Y2AgCu3 [P4mm] was studied in DFT (PBEsol), where its ab-plane ρ × λ equals 12.97 10⁻¹⁶ Ω m², its ρ0λ along c equals 23.03 10⁻¹⁶ Ω m², its νH equals 0.364, its longitudinal sound speed in the polycrystalline material equals 4.176 km s⁻¹, its isotropic aggregate VS equals 1.933 km s⁻¹ and its Debye temperature from elastic constants equals 247.9 K.
Experiment gives Lu2Si2O7 (C2/m) a volume of 12.51 Å³/atom (293 K, diffraction). Lu2Si2O7 [Fd-3m] was studied in DFT (r2SCAN), where its volume per atom equals 10 A^3/atom.
Within DFT (PBEsol), Sc4N3 [I4/mmm] is found to have a bulk elastic modulus of 170 GPa.
Within SevenNet-0 (machine-learned potential), Sr2InO4 [I4/mmm] is found to have a heat of formation of -2.1 eV per atom.
Within hybrid DFT (HSE06), MoCuAl [Fmmm] (fixed RuCuAl cell) is found to have a computed bandgap energy of 0.0 eV.
Within AM05, Ca2PdAu [Fm-3m] (biaxial ε∥ = +1%, (110) plane) is found to have a min. optical phonon freq. at Γ (imag. as negative) of 48.82 cm⁻¹.
Within DFT (PBEsol), Zn4Pt2InAl [P-6m2] (remark: without LO-TO splitting) is found to have a maximum zone-center phonon frequency (no LO-TO splitting) of 296 cm⁻¹.
ZnGa4P4S [R3m] was studied in r2SCAN+D3(BJ)-ATM, where its me* equals 0.33 m_e.
Within OFR2, Ta2Al3Sn [Fmmm] is found to have a N(E) within ~0.2 eV of EF of 0.314 states/eV per atom.
Within HSEsol, AuCu I is found to have a computed bandgap energy of 0.0 eV.
FrScSe2 [R-3m] was studied in DFT (PBEsol), where its volume per atom equals 29 A^3/atom.
Within HISS, ordered Ta0.6Nb0.4 [R-3m] is found to have a bulk elastic modulus of 198 GPa.
Within rev-vdW-DF2, ZrNbGe2Sb2 [P4mm] (biaxial ε∥ = -2%, (001) plane) is found to have a N(E) within ~0.2 eV of EF of 0.296 states/eV per atom, a total energy per atom referenced to zero strain of 11.64 meV atom⁻¹ and a mean in-plane normal stress in the tension-positive convention of -4.678 GPa.
AgFe2IO6 [R3] was studied in vdW-DF2, where its largest on-site spin moment equals 3.660 μB.
Within TPSSh, ordered Ga0.5Al0.5BAs2 [Cm] is found to have a computed bandgap energy of 1.2 eV.
Within AM05, chalcopyrite AgAlTe2 (biaxial ε∥ = -0.8%, (110) plane) is found to have a total energy per atom referenced to zero strain of 0.975 meV atom⁻¹ and a mean in-plane normal stress in the tension-positive convention of -0.634 GPa.
KBiTe2 [R3m] was studied in RS-DDH+SOC, where its computed bandgap energy equals 0.8 eV.
SrMg5N2Sb2 [I4/mmm] was studied in DFT (r2SCAN), where its heat of formation equals -0.8 eV per atom.
ScCd2 [P6/mmm] was studied in AM05, where its ab-plane ρ × λ equals 13.83 10⁻¹⁶ Ω m² and its ρ0λ along c equals 6.818 10⁻¹⁶ Ω m².
Within PET-OMat-S (machine-learned potential), ScAl2N3 [Immm] is found to have a heat of formation of -1.4 eV per atom.
RbTaF6 [Fm-3m] (under uniaxial strain of +2% in the [001] direction) was studied in r2SCAN+D3(BJ)-ATM, where its static dielectric constant ε0 equals 3.
Nb5Mo3 [P4/mmm] (biaxial ε∥ = -1%, (100) plane) was studied in HISS, where its N(E) within ~0.2 eV of EF equals 0.717 states/eV per atom, its total energy per atom referenced to zero strain equals 4.414 meV atom⁻¹ and its mean in-plane normal stress in the tension-positive convention equals -3.960 GPa.
Within SOGGA, SrMg2AsP [P3m1] ((1,1) superlattice) is found to have a harmonic average of the effective mass of holes over crystal directions of 0.281 m_e, a G_VRH of 40.12 GPa, a Young's modulus (Voigt–Reuss–Hill average) of 96.79 GPa, a highest zone-center phonon frequency of the computed cell of 296.9 cm⁻¹, a νH of 0.206 and a longitudinal sound speed in the polycrystalline material of 5.629 km s⁻¹.
Within DFT (PBEsol), ordered VNbMo0.5W0.5P3 [R3] is found to have a heat of formation of -0.9 eV per atom.